First-principles data

Measurements on Sb2S3 (Pnma) find a volume of 24.30 Å³/atom (diffraction).
Task: estimate the HSE06+D3 result for antimony sulfide (Sb₂S₃) (Pnma).
Answer: atomic volume 23.0 Å³/atom